compound, symmetry, case, theory, remark, result, lab value
spinel MnSc2Se4, -, -, DFT (PBEsol), -, largest spin moment on one atom 4.050 μB, "ordered moment 3.57 μB (for Mn, 1.25 K, neutron powder diffraction)"
Sn2NiCu5, Pmm2, +1.2% [001] uniaxial strain, DFT (r2SCAN), -, "density of states within about 0.2 eV of the Fermi level 0.326 states/eV per atom; uniaxial stress, positive in tension 1.112 GPa", -
Pb3F5Br, Cmc21, P = 4.5 GPa, DFT (LDA), doubtful, mean electron mass 0.74 electron masses, -
BST50, I4mm, -, DFT (PBEsol), doubtful, hole mass (harmonic mean over directions) 1.242 m_e, -
sodium scandium tetrafluoride, R-3m, -, DFT (PBEsol), -, bulk modulus 66 GPa, -
CsLaMoO5, P4/nmm, at 6 GPa, DFT (PBEsol), doubtful, hole mass (harmonic mean over directions) 2.634 m_e, -
Ni2TiNaF10, Fdd2, -, PBE+U, -, largest spin moment on one atom 1.630 μB, -
h-BN, P63/mmc, -1% biaxial strain in the (0001) plane, GW (G0W0 from PBE), -, calculated smallest direct gap 5.041 eV, "BN (hexagonal (h-BN), P63/mmc): smallest direct gap 6.45 eV (film, doped, 300 K, photocurrent excitation spectroscopy)"
CoSrOS, Pmmm, P = 6 GPa, DFT (PBE), -, lattice constant a 3.906 Å; lattice constant b 3.963 Å; lattice constant c 4.389 Å; density 4.757 g/cm³; mean distance to the nearest neighbour 2.221 Å; shortest distance from S to its first shell of neighbours 2.195 Å, -
cubic CsO4Cl, F-43m, +0.5% uniaxial strain along [110], DFT (PBE), -, mean electron mass 0.57 electron masses, -
ZnHg3MgTe5, Cm, -, HSE06@PBE, -, calculated smallest direct gap 0.887 eV, -
MgAl, R-3m, "-3% uniaxial strain along [1-100], other dimensions held", MEAM (force field), -, "energy relative to the unstrained cell 4.589 meV/atom; uniaxial stress, positive in tension -2.560 GPa", -